| Compound | Space group | System | observed | Method | Remark | Result |
|---|---|---|---|---|---|---|
| As2 Ga5 Sb3 | R3m, no. 160 | - | - | DFT (PBE) | - | volume per atom 27.5 Å³/atom |
| Mo3 S7 Te1 W1 | P3m1, no. 156 | +2% biaxial strain in the (0001) plane | - | PBE+D3(BJ) | - | unit-cell parameter a 3.253 Å; lattice parameter c 24.44 Å; mass per unit volume 6.108 g/cm³; average nearest-neighbor distance ⟨d_NN⟩ 2.445 Å; shortest Te–neighbor distance in the first coordination shell 2.702 Å; largest Te–ligand distance in the first coordination shell 2.702 Å |
| ramsdellite MnO2 | Pnma | - | MnO2 (P42/mnm): ordered moment 2.34 μB (for Mn) | DFT-LDA | not the ground state | largest atomic spin magnetic moment 2.962 μ_B |
| Co5 Ho18 Sn4 | Pm, no. 6 | - | - | DFT (PBE) | - | volume per atom 25.4 Å³/atom |